Ba2RuTaO6 (P4/mmm), +3.6% biaxial strain in the (001) plane by PBE -> net moment 0.13 μB per atom
Fe2CoMnB2 (Fmm2) by LDA -> net moment 0.65 μB per atom
RuMnO4 (Pmmm), (001) in-plane biaxial strain of -3% by r2SCAN -> net moment 0.02 μB per atom
Fe2Co4InSi (R-3m), +2% biaxial strain in the (0001) plane by PBE -> net moment 1.37 μB per atom
TiAl3O6 (R3), (0001) in-plane biaxial strain of +1.5% by PBEsol -> net moment 0.10 μB per atom
Hf2VTiN4 (Cmmm), with the lattice vectors of Hf2ZrTiN4 by LDA -> net moment 0.13 μB per atom
CdCrGeO5 (C2/c) by PBE+U -> net moment 0.25 μB per atom
cubic perovskite gadolinium aluminate by r2SCAN+rVV10 -> net moment 1.40 μB per atom
CuMnRh2F12 (P-1) by HSEsol (remark: not the ground state) -> net moment 0.25 μB per atom
RbCuMnS2 (I-4m2), (100) in-plane biaxial strain of -1% by PBEsol -> net moment 0.00 μB per atom
Li2FeO3 (C2/m), (001) in-plane biaxial strain of +2% by vdW-DF -> net moment 0.33 μB per atom
MnTe (manganese(II) telluride) (P63/mmc), uniaxially strained by +2% along [11-20] by HSEsol (remark: not the ground state) -> net moment 2.31 μB per atom
HfVSe4 (Pc) by SCAN -> net moment 0.17 μB per atom
Sr4Co6O13 (Fmm2) by PBE+U -> net moment 0.00 μB per atom
CaRuO3 (I4/mcm) by r2SCAN -> net moment 0.40 μB per atom
MoFePtNi (P4mm) by PBE -> net moment 0.85 μB per atom
NiPtF6 (R-3) by HSEsol -> net moment 0.25 μB per atom [lab value: saturation moment per atom 0.136 μB (LiSbF6 type, 4.2 K, magnetization vs 1/H)]
In2MnF4 (I4/mmm) by r2SCAN+rVV10 -> net moment 0.71 μB per atom
Fe2CoAs3 (Pm) by PBE -> net moment 0.01 μB per atom
Li6MnCl8 (Fm-3m) by PBE -> net moment 0.33 μB per atom
Mn2CoPdGe2 (P-6m2) by PBEsol -> net moment 1.01 μB per atom
CoCuAl (P3m1) by PBE (remark: doubtful) -> net moment 0.38 μB per atom
Rb2LiFeF6 (P-3m1) by AM05 -> net moment 0.50 μB per atom
CdVO3 (P4mm), on the lattice of PbVO3 by PBEsol -> net moment 0.18 μB per atom [lab value: CdVO3 (Pnma): net moment 0.2 μB/atom (roughly, at 2 K, by SQUID magnetometry, on a polycrystal)]
ilmenite-type MnNiO3, (11-20) in-plane biaxial strain of -0.8% by PBE+U -> net moment 0.20 μB per atom [lab value: unstrained MnNiO3 (R-3): saturation moment per atom 0.152 μB (0 K)]
MgCo6P4 (P-6m2), with the lattice vectors of MgRh6P4 by PBEsol -> net moment 0.09 μB per atom
Mn2FeNi3 (Pmmm), +6.75% shear strain between [010] and [100] by PBEsol -> net moment 1.90 μB per atom
HFeSe2 (Pnnm) by PBEsol -> net moment 0.21 μB per atom
Nb3Co3B (Fd-3m) by PBE -> net moment 0.23 μB per atom
Fe2Ni2O (Cmmm), -1.5% uniaxial strain along [001] by PBE -> net moment 1.50 μB per atom
Mn3ZnTe4 (P-43m) by LDA -> net moment 1.74 μB per atom
Mn3RuGe4 (R3), 4 GPa by PBEsol -> net moment 0.83 μB per atom